First-principles data

BaCaIrAgN [Imma], -0.5% biaxial strain in the (001) plane by DFT-r2SCAN (remark: without LO-TO splitting) → top zone-centre optical mode 874 cm⁻¹
TiSnO$_{4}$ [I$\bar{4}$m2] by DFT-r2SCAN (remark: without LO-TO splitting) → top zone-centre optical mode 783 cm⁻¹
YInO$_{3}$ [P6$_{3}$/mmc] by DFT-PBEsol (remark: without LO-TO splitting) → top zone-centre optical mode 617 cm⁻¹; vs experiment: YInO3 (P63cm): highest zone-centre phonon = 611 cm⁻¹ (powder, 295 K, Raman)
BaPt$_{4}$Cd [F$\bar{4}$3m] by DFT-r2SCAN (remark: without LO-TO splitting) → top zone-centre optical mode 196 cm⁻¹